rhombohedral GaScCl₆ (R3)
functional: PBE+D3(BJ)
volume: 24.4 Å³/atom

rhombohedral Hg₂Zn₅S₆Se (R3m)
functional: MACE-MPA-0 (machine-learned potential)
volume: 22.4 Å³/atom

tetragonal Sr₂ZrTiO₆ (I4/m), +1.5% biaxial strain parallel to (100)
functional: PET-MAD-S 1.6 (machine-learned potential)
volume: 13.1 Å³/atom

orthorhombic PbSnSSe (Pmm2)
functional: PBEsol
volume: 26.4 Å³/atom

tetragonal Pb₂ZrNbO₆ (P4/mmm), [100] axis strained uniaxially by +2.4%
functional: PET-OMAD-S (machine-learned potential)
volume: 13.8 Å³/atom

rhombohedral Zn₂SSe (R3m)
functional: Stillinger-Weber (force field)
volume: 21.4 Å³/atom

tetragonal HfSiO₄ (P-42₁m)
functional: PBE
volume: 10.3 Å³/atom
observed: HfSiO4 (I41/amd): volume = 10.73 Å³/atom (diffraction)

hexagonal ScHf₅ (P-62m)
functional: r2SCAN
volume: 22.5 Å³/atom

cubic MnS₂ (Pa-3), alternating spin-up and spin-down (111) planes
functional: PBEsol
volume: 13.4 Å³/atom

monoclinic SnGe (Cm)
functional: PBE
volume: 24.0 Å³/atom

hexagonal TiTa₈AlC₆ (P-6m2), [11-20] axis strained uniaxially by -2%
functional: PBE
volume: 13.0 Å³/atom

trigonal Cd₅HgS₃Se₃ (P3m1)
functional: r2SCAN
volume: 27.2 Å³/atom